Simulation summary

hcp hafnium metal (space group P6_3/mmc), +0.5% biaxial strain parallel to (10-10) by DFT (r2SCAN) -> electrical resistivity at 300 K 28.1 μΩ-cm; vs expt.: unstrained Hf (P63/mmc): resistivity 29.4 μΩ cm (273 K, electrical conductivity)
LaAg3Si2 (space group Cmmm) by DFT (PBEsol) -> electrical resistivity at 300 K 25.0 μΩ-cm
VTa (space group Cmmm), on the lattice of VMo by DFT (PBEsol) -> electrical resistivity at 300 K 18.9 μΩ-cm
HfMo2NbN4 (space group Pmm2) by DFT (r2SCAN) -> electrical resistivity at 300 K 47.6 μΩ-cm
IrRh (space group P4/mmm) by DFT (PBEsol) -> electrical resistivity at 300 K 4.9 μΩ-cm
HfTa3CN3 (space group Pm-3m) by DFT (PBEsol) (remark: doubtful) -> electrical resistivity at 300 K 33.7 μΩ-cm
rutile-type ruthenium oxide, [110]–[001] shear strain: +1.8% by DFT (r2SCAN) -> electrical resistivity at 300 K 32.4 μΩ-cm; vs expt.: unstrained RuO2 (rutile, P42/mnm): resistivity 35 μΩ cm (single crystal, 295 K)
Zr2MoPt (space group Fm-3m) by DFT (r2SCAN) -> electrical resistivity at 300 K 12.8 μΩ-cm